{"compound": "CuGaO2", "space_group": "Cmc21, #36", "system": "external pressure of 2.5 GPa", "measured": "CuGaO2 (Pna21) at ambient pressure: band gap = 1.47 eV (powder, diffuse reflectance absorption edge)", "method": "PBEsol+U", "remark": "doubtful: the gap is so narrow that the bands may be crossed or inverted", "computed E_g (direct) [eV]": 0.138}
{"compound": "Zn2TiSnO6", "space_group": "C2/m, #12", "method": "DFT-PBEsol", "computed E_g (direct) [eV]": 2.049}
{"compound": "La3LuO6", "space_group": "Pm, #6", "method": "DFT-PBEsol", "computed E_g (direct) [eV]": 3.918}
{"compound": "rock-salt AgCl", "space_group": "Fm-3m, #225", "system": "uniaxially strained by -0.75% along [110]", "measured": "unstrained AgCl (Fm-3m): smallest direct gap = 5.15 eV (single crystal, direct transition at zone centre)", "method": "HSE06@PBE", "computed E_g (direct) [eV]": 4.687}
{"compound": "H2YGaO4", "space_group": "Pm, #6", "method": "GW (G₀W₀@PBE)", "computed E_g (direct) [eV]": 5.083}
{"compound": "ZnZrN2", "space_group": "Ima2, #46", "method": "DFT-PBE", "computed E_g (direct) [eV]": 1.148}
{"compound": "α-BiB3O6", "space_group": "C2", "system": "+2.25% biaxial strain in the (100) plane", "method": "DFT-HSE06", "computed E_g (direct) [eV]": 5.502}
{"compound": "Ruddlesden-Popper Ba2PbO4", "system": "external pressure of 15 GPa", "method": "HSE06@PBE", "computed E_g (direct) [eV]": 3.548}
{"compound": "ScCu2InO4", "space_group": "C2/m, #12", "method": "B3LYP", "computed E_g (direct) [eV]": 3.253}
{"compound": "ordered MgCdPBr0.5Cl0.5", "space_group": "C2, #5", "system": "+1.5% [010] uniaxial strain, lateral dimensions fixed", "method": "HSE06@PBE", "computed E_g (direct) [eV]": 2.672}
{"compound": "ordered W0.5Mo0.5SeTe", "space_group": "Cm, #8", "system": "uniaxially strained by +2.4% along [010]", "method": "HSE06@PBE", "computed E_g (direct) [eV]": 1.449}
{"compound": "LuNbO4", "space_group": "P21", "method": "DFT-HSE06", "computed E_g (direct) [eV]": 4.350}
{"compound": "Sr2InSbN4", "space_group": "C2/m, #12", "system": "+1.5% (001) biaxial strain", "method": "DFT-PBE", "computed E_g (direct) [eV]": 0.610}
{"compound": "ordered Hf0.25Zr0.5Ti0.25O2", "space_group": "Pm, #6", "system": "+2.4% (001) biaxial strain, out-of-plane dimension fixed", "method": "WC", "computed E_g (direct) [eV]": 3.031}
{"compound": "ordered Mg0.5Cd0.5Si0.5Ge0.5O3", "space_group": "R3, #146", "system": "+2.25% (0001) biaxial strain", "method": "GLLB-SC", "computed E_g (direct) [eV]": 4.686}
{"compound": "HfSe2", "space_group": "P21/c, #14", "measured": "HfSe2 (1T, P-3m1): smallest direct gap = 2.02 eV (reflectivity)", "method": "PBE0@PBE", "computed E_g (direct) [eV]": 2.397}
{"compound": "Cd4Zn2S3Se3", "space_group": "P3m1, #156", "system": "-0.75% (0001) biaxial strain", "method": "DFT (LDA)", "computed E_g (direct) [eV]": 0.287}
{"compound": "AlB3N4", "space_group": "Pm, #6", "system": "uniaxially strained by +2% along [100]", "method": "GLLB-SC", "computed E_g (direct) [eV]": 5.952}
{"compound": "GeBi2Te4", "system": "freestanding sheet", "method": "LAK", "computed E_g (direct) [eV]": 0.734}
{"compound": "YLuSi2O7", "space_group": "C2, #5", "method": "SCAN", "computed E_g (direct) [eV]": 5.179}
{"compound": "ordered Sn0.125Si0.875", "space_group": "P-43m, #215", "system": "uniaxially strained by +0.5% along [110]", "method": "DFT-r2SCAN", "computed E_g (direct) [eV]": 0.377}
{"compound": "GaSe", "system": "freestanding sheet, in-plane uniaxial ε = +3%, ⊥ shortest lattice translation, other dimensions kept constant", "method": "HSE06@PBE", "computed E_g (direct) [eV]": 2.310}
{"compound": "ordered Ge0.75Si0.25O2", "space_group": "Cmmm, #65", "system": "+1% (001) biaxial strain", "method": "PBE+D3(BJ)", "computed E_g (direct) [eV]": 1.931}
{"compound": "chalcopyrite-type CuPN2", "method": "r2SCAN+rVV10", "computed E_g (direct) [eV]": 2.342}